Computed values

Al₂SiO₅ (Cc)
functional: an optimally tuned hybrid
calculated band gap: 9.73 eV
lab value: Al2SiO5 (Pnma): band gap = 9.1 eV (single crystal, XPS valence edge plus core-level electron energy loss onset)